Computed values

We ran DFT-PBEsol on a neutral selenium antisite on the tellurium site (Se_Te) (site 6 of 6) in Sn3Ge4SeTe6 [Cm] (42-site supercell) and found that its calculated gap between filled and empty levels is 0.126 eV. We ran HISS on In6N2PAs3 [P1] and found that its calculated gap between filled and empty levels is 0.196 eV. When a tungsten dopant on a gadolinium site (W_Gd) in M-GdTaO4 (substituted fraction x = 1/4) is calculated with DFT-PBEsol, the substitution energy is 8.40 eV. When a cadmium dopant on a tin site (Cd_Sn) in NiCuSn4 intermetallic [P4/mmm] (substituted fraction x = 1/16) is calculated with DFT-HSE06, the substitution energy is -0.31 eV. We ran DFT-r2SCAN on the (110) facet of RuPt2Ni2Al5 intermetallic [P4mm] (4.2 Å thick film) and found that its work function is 4.92 eV. Measurements on undoped AgAlS2 (chalcopyrite, I-42d) find a band gap of 3.13 eV. When a bismuth dopant on a silver site (Bi_Ag) in chalcopyrite AgAlS2 (substituted fraction x = 1/8) is calculated with DD-r2SCANH (remark: doubtful), the calculated widest gap near the Fermi level is 1.815 eV. When the (11-20) surface of Mo2CoNi2Si4 [P-3m1] (5.6 Å film) is calculated with DFT-HSE06 (remark: doubtful: it includes the strain energy of another functional's geometry), the surface energy is 1.99 J/m2. When ScAg8Zn2 intermetallic [C2/m] is calculated with DFT-HSE06, the density of states within about 0.4 eV of the Fermi level is 0.245 states/eV per atom. When a neutral Cs vacancy in Cs2PtCl4 [P4/mmm] (28-atom cell, from the pure elements) is calculated with PET-OMat-S (machine-learned potential), the formation energy is 3.68 eV. Experimentally, undoped CdSnAs2 (chalcopyrite, I-42d) has a band gap of 0.26 eV. We ran DFT-HSE06 on a phosphorus dopant on an arsenic site (P_As) in chalcopyrite CdSnAs2 (substituted fraction x = 1/20) and found that its calculated widest gap near the Fermi level is 0.298 eV and its calculated gap between filled and empty levels is 0.298 eV. When Sc4CPb2 [I4/mmm] is calculated with DFT-HSE06, the calculated band gap is 0.00 eV. When the (100) facet of scandium gallium aluminum nitride Sc2Ga3AlN6 [C2/m] (4.5 Å thick film) is calculated with r2SCAN+SOC, the ionization energy is 3.23 eV. As measured, undoped CaSnO3 (R-3) has a band gap of 4.4 eV (powder, optical absorption). We ran DFT-PBEsol on a silver dopant on a calcium site (Ag_Ca) in ilmenite-type CaSnO3 (substituted fraction x = 1/8) and found that its calculated widest gap near the Fermi level is 1.930 eV and its calculated gap between filled and empty levels is 0.000 eV. We ran DFT-PBEsol on VMn2Co intermetallic [Fm-3m] (remark: doubtful) and found that its volume is 11.3 Å³/atom. When a neutral Zn vacancy in Ni3Zn [I4/mmm] (32-atom cell, Ni-rich) is calculated with BEEF-vdW (remark: doubtful: it includes the strain energy of another functional's geometry), the formation energy is 1.45 eV. When Ti2Ni2AlBi intermetallic [I-42d] is calculated with MACE-MPA-0 (machine-learned potential) (remark: without LO-TO splitting), the highest zone-center phonon frequency is 298 cm-1. When a (110) film of OsAl (about 11 Å thick) is calculated with PBEsol+SOC, the density of states within about 0.2 eV of the Fermi level is 0.817 states/eV per atom. We ran DFT-r2SCAN on the (11-20) surface of LaNi2In [R-3m] (8.8 Å film) and found that its mean distance to the nearest neighbour is 2.569 Å, its distance between the film's outermost nuclei is 6.969 Å and its shortest distance between two atoms is 2.502 Å. When a neutral Pd-on-Hf antisite in HfPdNiAl [P-3m1] (32-atom cell, from the pure elements) is calculated with MACE-MPA-0 (machine-learned potential), the formation energy is 1.53 eV. When a nickel dopant on a manganese site (Ni_Mn) (site 2 of 3) in manganese chromium oxide Mn4CrO8 [C2/m] (substituted fraction x = 1/8) is calculated with DFT-r2SCAN (remark: not the ground state), the lattice constant a is 10.29 Å, the lattice constant b is 5.723 Å, the lattice constant c is 5.899 Å, the mean distance from the doped site to its 6 nearest neighbours is 2.083 Å and the change in volume per atom is -2.956 %. When YAu2Ga2 [I4/mmm] is calculated with DFT-PBEsol, the density of states within about 0.4 eV of the Fermi level is 0.446 states/eV per atom. When BaSrSO [I-4m2] is calculated with DFT-PBEsol, the mean electronic relative permittivity is 4.662 and the long-wavelength refractive index (mean over directions) is 2.159. We ran HISS on Ba2La4As3N2 [I4/mmm] and found that its density of states within about 0.4 eV of the Fermi level is 0.215 states/eV per atom. When the (110) facet of Mg2Y2Cu intermetallic [Ibam] (11.5 Å thick film) is calculated with HSE12, the density of states within about 0.2 eV of the Fermi level is 0.659 states/eV per atom.